P2NHF4 (P21/c): theory against experiment

Volume
- measured: 15.32 Å³/atom (diffraction)
- calculated, r2SCAN+rVV10: 13.73 Å³/atom